According to HSEsol, monoclinic RbLuHfO4 in P2/m, no. 10 has a magnetic moment of 0.00 μB/atom.

At the r2SCAN+rVV10 level, tetragonal KMg2AlTe4 in I-42m, no. 121 shows a magnetic moment of 0.00 μB/atom.

At the r2SCAN+rVV10 level, triclinic InReO4F2 in P-1, no. 2 shows a magnetic moment of 0.00 μB/atom.

According to r2SCAN+rVV10, monoclinic Rb2AgInI6 in P2_1/c, no. 14 has a magnetic moment of 0.00 μB/atom.

At the DFT (r2SCAN) level, SrMg2 Laves phase shows a magnetic moment of 0.00 μB/atom.

According to r2SCAN+rVV10, orthorhombic Tl2CuNbS4 in Fddd, no. 70 has a magnetic moment of 0.00 μB/atom.

At the r2SCAN+U level, NiFeO3 in P-1 shows a magnetic moment of 0.00 μB/atom.

According to DFT (r2SCAN), Ag2RhO2(AsO4) in P-1 has a magnetic moment of 0.00 μB/atom.

According to r2SCAN+D4, monoclinic SbAsCl5F3 in Cm, no. 8 has a magnetic moment of 0.00 μB/atom.

According to r2SCAN+rVV10, Co4Te3Se in Pmm2 has a magnetic moment of 0.00 μB/atom.

According to DFT (r2SCAN), cubic Ba2Sn in Fm-3m, no. 225 has a magnetic moment of 0.00 μB/atom.

According to r2SCAN+rVV10, tetragonal K2Sr(OH)2Se·6H2O in P4mm, no. 99 has a magnetic moment of 0.00 μB/atom.

According to DFT (r2SCAN), FeIr3 in Pmm2 has a magnetic moment of 0.00 μB/atom.

At the r2SCAN+rVV10 level, orthorhombic Ta2O4IBr in Amm2, no. 38 shows a magnetic moment of 0.00 μB/atom.

According to r2SCAN+U+rVV10, rhombohedral NiV(OH)6 in R3, no. 146 has a magnetic moment of 0.21 μB/atom.

According to DFT (PBE), yellow TlI has a magnetic moment of 0.00 μB/atom.

According to DFT (r2SCAN), Tl8Bi2O7 in P2 has a magnetic moment of 0.00 μB/atom.

At the DFT (r2SCAN) level, rhombohedral NaMgI3 in R-3, no. 148 shows a magnetic moment of 0.00 μB/atom.

According to r2SCAN+rVV10, orthorhombic IOF3 in P2_12_12_1, no. 19 has a magnetic moment of 0.00 μB/atom.

According to r2SCAN+rVV10, orthorhombic BaPd in Cmcm, no. 63 has a magnetic moment of 0.00 μB/atom.

At the r2SCAN+U level, tetragonal RbK2CrO4 in I-42m, no. 121 (remark: the magnetic order is undecided) shows a magnetic moment of 0.00 μB/atom.

According to DFT (r2SCAN), tetragonal SrOs2Si2 in I4/mmm, no. 139 has a magnetic moment of 0.00 μB/atom.

According to hybrid DFT (HSE06), NaPO3 in C2 has a magnetic moment of 0.00 μB/atom.

According to hybrid DFT (HSE06), Ba8Hf3Nb4O24 in P-3m1 has a magnetic moment of 0.00 μB/atom.

At the r2SCAN+rVV10 level, orthorhombic ScMoI2Br4 in Pmma, no. 51 shows a magnetic moment of 0.00 μB/atom.

According to DFT (PBE), monoclinic B4O5S in Cc, no. 9 has a magnetic moment of 0.00 μB/atom.

At the r2SCAN+rVV10 level, monoclinic Li4CuO2F3 in C2/m, no. 12 shows a magnetic moment of 0.00 μB/atom.

At the HSE06+D3 level, PbO in Cmc21 shows a magnetic moment of 0.00 μB/atom.

At the DFT (r2SCAN) level, monoclinic MnTa3N4 in P2/c, no. 13 shows a magnetic moment of 0.01 μB/atom.

At the DFT (r2SCAN) level, tetragonal LaGdSb in I4/mmm, no. 139 shows a magnetic moment of 3.00 μB/atom.

According to r2SCAN+rVV10, B2 BaS has a magnetic moment of 0.00 μB/atom.

In the lab, CoPt3 (Pm-3m) shows a saturation moment per atom of 0.7 μB. According to DFT (r2SCAN), L12 CoPt3 has a magnetic moment of 0.77 μB/atom.